Calculated properties

Formula; Symmetry; System; Theory; Result; measured
AlSn3Cu2; Fmm2; -1.2% uniaxial strain along [010]; DFT-PBEsol; lowest optical phonon at the zone centre (negative if imaginary) 74.31 cm⁻¹; -
LaScO3 (lanthanum scandium oxide); P6_3/mmc, no. 194; -; r2SCAN+D3(BJ); "lowest optical phonon at the zone centre (negative if imaginary) 79.23 cm⁻¹; mean electronic relative permittivity 4.119; long-wavelength refractive index (mean over directions) 2.029; birefringence (extraordinary less ordinary index) 0.035"; LaScO3 (Pnma): refractive index = 2.11 (film, ellipsometry at 400 nm)
Mg2CdZnTe4; P-4m2, no. 115; -; WC; lowest optical phonon at the zone centre (negative if imaginary) 29.39 cm⁻¹; -
TaPtAl; Imma; -; EAM (force field); lowest optical phonon at the zone centre (negative if imaginary) -53.04 cm⁻¹; -
H2AlBr5; P1; -; HSE06+D3(BJ); lowest optical phonon at the zone centre (negative if imaginary) 33.55 cm⁻¹; -
BaSr5SSe3Te2; Cm; -; DFT-PBEsol; lowest optical phonon at the zone centre (negative if imaginary) 48.53 cm⁻¹; -
Zr2TaNbGe2; Immm; -1.5% biaxial strain in the (001) plane; PET-OMat-S (machine-learned potential); lowest optical phonon at the zone centre (negative if imaginary) 114.3 cm⁻¹; -
Al5P2As2Sb; R3m, no. 160; -; DFT-r2SCAN; lowest optical phonon at the zone centre (negative if imaginary) 48.67 cm⁻¹; -